Calculated properties

## MgNi2Sb in Fm-3m
PBEsol results
density: 7.73 g/cm³
energy above competing phases: 70 meV/atom
states at Fermi level: 0.41 per eV per atom

## Co7ZnN2 in Fm-3m
r²SCAN results
magnetic moment: 1.07 μB per atom

## La3ZnN in Pnma
PBEsol results
phonon-limited resistivity at 300 K: 176.0 μΩ cm

## Sr2CdP2 in Cmc21
HSE06 results
calculated least direct gap: 1.62 eV
calculated band gap with spin-orbit coupling: 1.61 eV
density: 4.29 g/cm³
energy above competing phases: -67 meV/atom

## orthorhombic platinum monogermanide, (011) surface plane
r²SCAN results
work function: 4.80 eV

## HfZr5C5 in Cm
Meep, on r2SCAN results
wire-grid extinction ratio at 248 nm: 39.2 dB
wire-grid transmittance at 248 nm: 43 %

## Li3VS4 in I-42m, temperature: 300, grain: 20
Boltzmann equation in r2SCAN results
mean lattice thermal conductivity at 300 K by the Boltzmann equation in r2SCAN: 4.46 W/(m K)
lattice thermal conductivity in its worst direction at 300 K by the Boltzmann equation in r2SCAN: 4.06 W/(m K)
ratio of the best direction's lattice thermal conductivity to the worst's at 300 K by the Boltzmann equation in r2SCAN: 1.15
mean width of the phonons, as a share of their frequency, at 300 K by the Boltzmann equation in r2SCAN: 2.90 %
share of the lattice thermal conductivity that is tunnelling between modes at 300 K by the Boltzmann equation in r2SCAN: 3.97 %
mean lattice thermal conductivity in r2SCAN at 300 K in grains of 20 nm: 2.04 W/(m K)

## Zr4CoN2 in Cmcm, (023) surface
r²SCAN results
surface energy: 2.04 J/m²

## ZrCoP in Pnma
r²SCAN results
bulk modulus: 206 GPa

## indium monosulfide in P63/mmc
r²SCAN results
volume: 27.5 Å³ per atom
measured: InS (Pnnm): volume 23.29 Å³/atom (diffraction)

## Mn2Ga3 in P4/m
r2SCAN+DMFT at 600 K with a fixed double counting, paramagnetic, with an assumed rate for phonons results
resistivity at 600 K by DMFT: 189 μΩ cm
Seebeck coefficient at 600 K by DMFT: 0.6 μV/K

## barium bromoiodide in Pnma
r2SCAN+rVV10 results
formation energy: -2.37 eV per atom

## MgHfO3 in R3c, (11-20) surface, another cut
r²SCAN results
surface energy: 1.83 J/m²

## LaI2Br in Cmcm, (010) surface plane
r2SCAN+rVV10 results
ionization energy: 6.54 eV

## Ti5In4Al in P4/mmm, (103) surface plane
r²SCAN results
surface energy: 1.38 J/m²

## Sc2SiTe in R-3m, (10-17) surface
r²SCAN results
work function: 4.54 eV

## CoNiCuGe2 in Pmma
r2SCAN, at 300 K with vibrations results
volume at 300 K with vibrations by r2SCAN: 12.89 Å³ per atom

## K2Mg3S4 in P2/c
r²SCAN results
magnetic moment: 0.00 μB per atom

## orthorhombic perovskite sodium iron trifluoride
r2SCAN+U results
density: 3.72 g/cm³
energy above competing phases: -2 meV/atom

## defect chalcopyrite ZnGa2S4 in I-4
r²SCAN results
lattice thermal conductivity in its best direction at 300 K by the Boltzmann equation in r2SCAN: 18.24 W/(m K)

## 1T-ZrTe2 in P-3m1
r2SCAN+rVV10 results
formation energy: -1.06 eV per atom
measured: formation enthalpy -294.1 kJ/mol (powder, 298.15 K, fluorine combustion calorimetry)

## Ba2SeO5 in I4mm
r²SCAN results
calculated Kane energy of the transition across the least direct gap: 0.00 eV

## CaHfPt2 in P4/mmm
r²SCAN results
density: 12.63 g/cm³
energy above competing phases: 11 meV/atom
cohesive energy: 6.04 eV/atom
states at Fermi level: 0.52 per eV per atom

## sodium trivanadate in P21/m
HSE06 results
calculated band gap: 3.02 eV